DFT results

DFT-PBEsol run on orthorhombic lanthanum scandate (space group Pnma) finished: calculated energy band gap = 3.92 eV; vs observed: band gap 6.0 eV (onset of optical conductivity)
DFT-PBE run on TiReS4, free-standing 2D crystal finished: density of states within about 0.2 eV of the Fermi energy = 0.300 states/eV per atom
PBE+D3(BJ) run on SnNCl (space group P3m1), -2% uniaxial strain along [1-100] finished: strain energy = 2.152 meV atom⁻¹, axial stress under uniaxial loading (tensile positive) = -1.945 GPa
SCAN run on Pb3GeSn2 (space group P3m1) (remark: doubtful: it includes the strain energy of another functional's geometry) finished: formation energy from the elements = 0.11 eV per atom